Ni2SiGe (space group Pmc21) was studied in PBE, where its a-axis length equals 3.451 angstrom, its unit-cell parameter b equals 5.729 angstrom, its cell length c equals 5.250 angstrom, its density ρ equals 6.978 g cm⁻³, its average nearest-neighbour interatomic distance equals 2.317 angstrom and its shortest bond length from Ge to its first coordination sphere equals 2.345 angstrom. When AgAlO2 (P63/mmc) is measured, a = 2.896, c = 12.219 Å (structure determination). Within PBEsol, silver aluminate (space group P6_3/mmc) is found to have an a-axis length of 2.882 angstrom, a cell length c of 12.18 angstrom, a density ρ of 6.324 g cm⁻³, an average nearest-neighbour interatomic distance of 1.962 angstrom, a shortest bond length from Al to its first coordination sphere of 1.920 angstrom and a largest Al–ligand distance in the first coordination shell of 1.920 angstrom. A sheet of MnBiSbTe4 was studied in PBEsol, where its a-axis length equals 4.216 angstrom, its average nearest-neighbour interatomic distance equals 2.928 angstrom and its vertical distance between the top and bottom atoms equals 10.65 angstrom. When unstrained FeSbO4 (rutile, P42/mnm) is measured, the density is 6 g/cm³ (powder). iron antimonate (space group Cmmm) (+2.4% uniaxial strain along [010]) was studied in r2SCAN, where its a-axis length equals 6.460 angstrom, its unit-cell parameter b equals 6.856 angstrom, its cell length c equals 3.061 angstrom, its density ρ equals 5.919 g cm⁻³, its average nearest-neighbour interatomic distance equals 1.985 angstrom and its shortest bond length from Sb to its first coordination sphere equals 1.967 angstrom. AsGaPTl (space group P3m1) (-2% uniaxial strain along [0001]) was studied in PBEsol, where its a-axis length equals 4.115 angstrom, its cell length c equals 6.698 angstrom, its density ρ equals 6.425 g cm⁻³, its average nearest-neighbour interatomic distance equals 2.472 angstrom, its shortest bond length from P to its first coordination sphere equals 2.459 angstrom and its largest P–ligand distance in the first coordination shell equals 2.565 angstrom. Si4TaTiZr2 (space group Pmm2) was studied in PBEsol, where its a-axis length equals 3.686 angstrom, its unit-cell parameter b equals 7.442 angstrom, its cell length c equals 4.799 angstrom, its density ρ equals 6.604 g cm⁻³ and its average nearest-neighbour interatomic distance equals 2.612 angstrom. Within PBEsol, MgMnSeTe (space group Pm) (+2% uniaxial strain along [001]) is found to have an a-axis length of 6.842 angstrom, a unit-cell parameter b of 3.932 angstrom, a cell length c of 7.011 angstrom, a density ρ of 5.356 g cm⁻³, an average nearest-neighbour interatomic distance of 2.738 angstrom and a shortest bond length from Te to its first coordination sphere of 2.809 angstrom. Be3BiP (space group Pmm2) was studied in PBE, where its a-axis length equals 3.664 angstrom, its unit-cell parameter b equals 3.859 angstrom, its cell length c equals 5.826 angstrom, its density ρ equals 5.382 g cm⁻³ and its average nearest-neighbour interatomic distance equals 2.285 angstrom. Within PBEsol, NaPd3 (space group I4/mmm) (+3% biaxial strain in the (001) plane) is found to have an a-axis length of 4.059 angstrom, a cell length c of 7.582 angstrom, a density ρ of 9.101 g cm⁻³, an average nearest-neighbour interatomic distance of 2.777 angstrom, a shortest bond length from Pd to its first coordination sphere of 2.777 angstrom and a largest Pd–ligand distance in the first coordination shell of 2.870 angstrom. In the lab, unstrained AlNi (Pm-3m) shows a density of 5.86 g/cm³. Within PBEsol, AlNi (space group R-3m) (+3% biaxial strain in the (0001) plane) is found to have an a-axis length of 2.782 angstrom, a cell length c of 11.40 angstrom, a density ρ of 5.585 g cm⁻³, an average nearest-neighbour interatomic distance of 2.488 angstrom, a shortest bond length from Al to its first coordination sphere of 2.488 angstrom and a largest Al–ligand distance in the first coordination shell of 2.782 angstrom. Within PBEsol, GeSi7 (space group Pmm2) is found to have an a-axis length of 3.865 angstrom, a unit-cell parameter b of 7.729 angstrom, a cell length c of 5.448 angstrom, a density ρ of 2.747 g cm⁻³, an average nearest-neighbour interatomic distance of 2.356 angstrom and a shortest bond length from Si to its first coordination sphere of 2.349 angstrom. Within PBEsol, BaSrIrO4 (space group I4mm) (-2% biaxial strain in the (001) plane) is found to have an a-axis length of 3.871 angstrom, a cell length c of 13.11 angstrom, a density ρ of 8.130 g cm⁻³, an average nearest-neighbour interatomic distance of 2.158 angstrom, a shortest bond length from Ba to its first coordination sphere of 2.557 angstrom and a largest Ba–ligand distance in the first coordination shell of 2.865 angstrom. Within PBE+D3(BJ), W4SSe7 (space group Pm) (-0.5% biaxial strain in the (001) plane) is found to have an a-axis length of 5.624 angstrom, a unit-cell parameter b of 3.248 angstrom, a cell length c of 12.75 angstrom, a density ρ of 9.410 g cm⁻³, an average nearest-neighbour interatomic distance of 2.500 angstrom and a shortest bond length from W to its first coordination sphere of 2.407 angstrom. As measured, ZrN (Fm-3m) has a = 4.567 Å (NaCl type) and a density of 7.09 g/cm³ (fcc). Within PBEsol, rock-salt zirconium nitride is found to have an a-axis length of 4.551 angstrom, a density ρ of 7.413 g cm⁻³, an average nearest-neighbour interatomic distance of 2.276 angstrom, a shortest bond length from N to its first coordination sphere of 2.276 angstrom and a largest N–ligand distance in the first coordination shell of 2.276 angstrom. MgO6Zn5 (space group P3m1) (-1% biaxial strain in the (0001) plane) was studied in PBE, where its a-axis length equals 3.258 angstrom, its cell length c equals 15.97 angstrom, its density ρ equals 5.058 g cm⁻³, its average nearest-neighbour interatomic distance equals 1.992 angstrom, its shortest bond length from O to its first coordination sphere equals 1.975 angstrom and its largest O–ligand distance in the first coordination shell equals 2.008 angstrom. Nb4AsP3 (space group C2) (+1.2% uniaxial strain along [010]) was studied in PBE, where its a-axis length equals 4.764 angstrom, its unit-cell parameter b equals 11.64 angstrom, its cell length c equals 4.764 angstrom, its density ρ equals 6.780 g cm⁻³, its average nearest-neighbour interatomic distance equals 2.554 angstrom and its shortest bond length from P to its first coordination sphere equals 2.540 angstrom. ReS4W (space group P-6m2) was studied in rev-vdW-DF2, where its a-axis length equals 3.182 angstrom, its cell length c equals 12.21 angstrom, its density ρ equals 7.731 g cm⁻³ and its average nearest-neighbour interatomic distance equals 2.411 angstrom. Within PBE+U, Cs6F14SiV (space group Cmmm) is found to have an a-axis length of 12.12 angstrom, a unit-cell parameter b of 12.14 angstrom and a cell length c of 6.267 angstrom. Within PBEsol, ordered Ta0.5Nb0.5P (space group Pc) (-3% biaxial strain in the (001) plane) is found to have an a-axis length of 4.547 angstrom, a unit-cell parameter b of 4.547 angstrom, a cell length c of 6.240 angstrom, a density ρ of 9.281 g cm⁻³, an average nearest-neighbour interatomic distance of 2.481 angstrom and a shortest bond length from P to its first coordination sphere of 2.480 angstrom. Experimentally, PtGe (Pnma) has a = 5.719, b = 3.697, c = 6.084 Å (diffraction, on the paper's own axes). Within PBE, MnP-type platinum monogermanide (space group Pnma) (+1% uniaxial strain along [010]) is found to have an a-axis length of 5.810 angstrom, a unit-cell parameter b of 3.781 angstrom, a cell length c of 6.162 angstrom, a density ρ of 13.14 g cm⁻³, an average nearest-neighbour interatomic distance of 2.511 angstrom and a shortest bond length from Pt to its first coordination sphere of 2.511 angstrom. Within PBE, AuI2Cl (space group Cmcm) (at 1.5 GPa) is found to have an a-axis length of 4.198 angstrom, a unit-cell parameter b of 11.13 angstrom, a cell length c of 10.79 angstrom, a density ρ of 6.400 g cm⁻³, an average nearest-neighbour interatomic distance of 2.667 angstrom and an avg. NN distance at the I site (3 neighbors) of 2.914 angstrom. CuInO (space group Cmme) (at 10 GPa) was studied in PBEsol, where its a-axis length equals 5.982 angstrom, its unit-cell parameter b equals 8.837 angstrom, its cell length c equals 3.147 angstrom, its density ρ equals 7.759 g cm⁻³, its average nearest-neighbour interatomic distance equals 1.981 angstrom and its shortest bond length from In to its first coordination sphere equals 2.266 angstrom. AlB7P8 (space group P-6m2) was studied in PBE+D3(BJ), where its a-axis length equals 6.599 angstrom, its cell length c equals 6.860 angstrom, its density ρ equals 2.249 g cm⁻³ and its average nearest-neighbour interatomic distance equals 1.884 angstrom. Within PBEsol, CuInO6Sn2 (space group Pmm2) (-2.4% uniaxial strain along [001]) is found to have an a-axis length of 3.446 angstrom, a unit-cell parameter b of 7.939 angstrom, a cell length c of 4.981 angstrom, a density ρ of 6.235 g cm⁻³, an average nearest-neighbour interatomic distance of 2.000 angstrom and a shortest bond length from Sn to its first coordination sphere of 1.951 angstrom.